formula & space group & theory & remark & result & expt. \\
\hline
Co2MnO6 & P-1 & hybrid DFT (HSE06) & - & theoretical least direct gap 2.42 eV & - \\
CaSc4In5 & P4/mmm, tetragonal & DFT (r2SCAN) & - & states at the Fermi level per eV per atom of its element (Ca 3d) 0.37; states at the Fermi level per eV per atom of its element (Sc 3d) 1.00; states at the Fermi level per eV per atom of its element (In 5s) 0.031; states at the Fermi level per eV per atom of its element (In 5p) 0.18 & - \\
KLiHfCl6 & P-31c, trigonal & r²SCAN+rVV10 & - & formation energy -2.23 eV/atom & - \\
Cs7Fe4S8 & Cc, monoclinic & r²SCAN+rVV10 & - & bulk over shear modulus 2.67; longitudinal sound speed 2.89 km/s; transverse sound speed 1.45 km/s; mean sound speed 1.62 km/s; Debye temperature 154 K; minimum lattice thermal conductivity 0.33 W/(m K) & - \\
BaAgAl2 & R-3m, rhombohedral & DFT (r2SCAN) & - & wavelength (dip in reflectance) 430 nm; reflectance (dip in reflectance) 39 % & - \\
Y2NiTiO6 & P2_1/c, monoclinic & r²SCAN+U & - & magnetic moment 0.00 μB/atom & - \\
Pd2CuAg5 & Pbam & DFT (r2SCAN) & - & absorption of a small sphere in water (400 to 700 nm) 25 μm²/μm³; absorption of a small sphere in water (700 to 1350 nm) 5.3 μm²/μm³ & - \\
KMn(CN)3 & P2_1/c, monoclinic & DFT (r2SCAN) & - & electrons per atom (filled shells, N 2p) 3.8; band centre from the valence band top (filled shells, N 2p) -4.78 eV & - \\
Mg8CoAg2 & Immm, orthorhombic & DFT (r2SCAN) & - & electrons per atom (filled shells, Co 3d) 8.0; band centre from the Fermi level (filled shells, Co 3d) -2.17 eV; electrons per atom (filled shells, Ag 4d) 9.9; band centre from the Fermi level (filled shells, Ag 4d) -5.54 eV & - \\
CaPdAl5 & P4/mmm, tetragonal & DFT (r2SCAN) & - & width of hyperbolic range 0.00 eV; mean interband ε2 from 800 to 2500 nm 25 & - \\
BaSrGa & I4mm, tetragonal & r²SCAN+rVV10 & - & absorption of a small sphere in water (400 to 700 nm) 37 μm²/μm³; absorption of a small sphere in water (700 to 1350 nm) 7.7 μm²/μm³ & - \\
Mn3Ni2RhP3 & Amm2, orthorhombic & DFT (r2SCAN) & - & mean Bader charge (Mn) 0.95 e; mean Bader charge (Ni) -0.01 e; mean Bader charge (Rh) -0.38 e; mean Bader charge (P) -0.82 e & - \\
Na2YPaTe4 & P2/m, monoclinic & r²SCAN+rVV10 & - & largest spin moment within a sphere 1.43 μB & - \\
TlGeSbO4 & P2_1/m, monoclinic & r²SCAN+rVV10 shifted to the HSE06 gap & - & onset of direct absorption at 1 per μm 4.02 eV; theoretical onset above band gap 0.25 eV; onset of direct absorption at 10 per μm 4.24 eV; direct absorption at 589 nm 0.00 per μm; efficiency of an ideal solar cell 0.5 μm thick by direct absorption 0.0 % & - \\
skippenite (Bi2TeSe2) & - & GW (G₀W₀@r²SCAN) & - & theoretical least direct gap 1.16 eV; quasiparticle weight at valence top 0.75; quasiparticle weight at conduction bottom 0.78; theoretical band gap with spin-orbit coupling 0.23 eV; theoretical least direct gap with spin-orbit coupling 0.23 eV & Bi2TeSe2 (alloy, R-3m): band gap = 0.25 eV (ARPES at 10-80 K) \\
CaMg2Zn2Sn2 & R-3m, rhombohedral & DFT (r2SCAN) & - & states at the Fermi level 0.18 per eV per atom & - \\
Pb(SCN)Cl & Pnma, orthorhombic & DFT (r2SCAN) & - & nearest neighbours (C–N) 1.18 Å; nearest neighbours (C–S) 1.63 Å; nearest neighbours (Pb–N) 2.77 Å; nearest neighbours (Pb–Cl) 2.90 Å & - \\
Sr3Pt4Al4 & I-43m, cubic & DFT (r2SCAN) & - & elastic constant (C11) 128 GPa; elastic constant (C12) 59.8 GPa; elastic constant (C44) 17.3 GPa & - \\
IrV3Te8 & C2/m, monoclinic & r²SCAN+rVV10 & - & mean Bader basin volume (Ir) 19.4 Å³; mean Bader basin volume (V) 11.2 Å³; mean Bader basin volume (Te) 32.4 Å³ & - \\
CaPu2Cl8 & C2/m & r²SCAN+rVV10 & - & volume 26.1 Å³/atom & - \\
Sc2CoAl4Ge2 & I4/mmm & DFT (r2SCAN) & - & reflectance (450 nm) 45 %; reflectance (550 nm) 45 %; reflectance (633 nm) 45 %; reflectance (650 nm) 45 % & - \\
KCe2CuS4 & Cmcm & DFT (r2SCAN) & - & electron mass (along a) 0.58 m_e; electron mass (along b) 1.1 m_e; electron mass (along c) 4.0 m_e & - \\
Ti3NbSb & P-1, triclinic & DFT (r2SCAN) & - & plasma frequency 1.66 eV; rms Fermi velocity 1.68 ×10⁵ m/s; resistivity times mean free path 33.1 ×10⁻¹⁶ Ω m²; lowest plasma frequency 1.47 eV; highest plasma frequency 1.95 eV; resistivity times mean free path along best axis 26.0 ×10⁻¹⁶ Ω m² & - \\
Cs2Sr2(CO3)3 & I2_13, cubic & hybrid DFT (HSE06) & - & theoretical band gap 6.49 eV & - \\
K3Ag3Ta2S8 & C2/c, monoclinic & r²SCAN+rVV10 & - & electron density of states mass 6.1 m_e; effective density of conduction states at 300 K 3.8e+20 per cm³; distance to the next conduction band 0.00 eV; hole mass 2.1 m_e; hole density of states mass 3.9 m_e; effective density of valence states at 300 K 1.9e+20 per cm³ & - \\
Cr2GeC & R-3m, rhombohedral & DFT (r2SCAN) & - & mean interband ε2 from 800 to 2500 nm 32 & - \\
DyNiGe & Pnma, orthorhombic & DFT (r2SCAN) & - & plasma frequency 3.56 eV; rms Fermi velocity 3.88 ×10⁵ m/s; resistivity times mean free path 16.0 ×10⁻¹⁶ Ω m²; lowest plasma frequency 3.13 eV; highest plasma frequency 4.23 eV; resistivity times mean free path along best axis 10.9 ×10⁻¹⁶ Ω m² & - \\
CaAgZnIn & F-43m, cubic & DFT (r2SCAN) & - & mean Bader charge (Ca) 1.32 e; mean Bader charge (Ag) -0.67 e; mean Bader charge (Zn) -0.41 e; mean Bader charge (In) -0.24 e & - \\
TiTaMnFe & F-43m, cubic & DFT (r2SCAN) & - & formation energy -0.16 eV/atom & - \\
Cr2CoNi6 & Fmmm, orthorhombic & DFT (r2SCAN) & - & shear modulus 93.2 GPa; Young's modulus 238 GPa; Poisson ratio 0.28; density 8.64 g/cm³; hydrostatic bulk modulus 178 GPa; universal anisotropy index 1.6 & - \\
HfV6Ge6 & P6/mmm, hexagonal & DFT (r2SCAN) & metallic, and in good metals electrons carry most of the heat & bulk over shear modulus 1.42; longitudinal sound speed 6.33 km/s; transverse sound speed 3.82 km/s; mean sound speed 4.22 km/s; Debye temperature 512 K; minimum lattice thermal conductivity 1.3 W/(m K) & - \\
Ti2ON2 & P1, triclinic & DFT (r2SCAN) & - & electron mass (at 17° from [1−1−1]) 0.93 m_e; electron mass (at 18° from [111]) 1.1 m_e; electron mass (at 15° from [11−1]) 1.1 m_e & - \\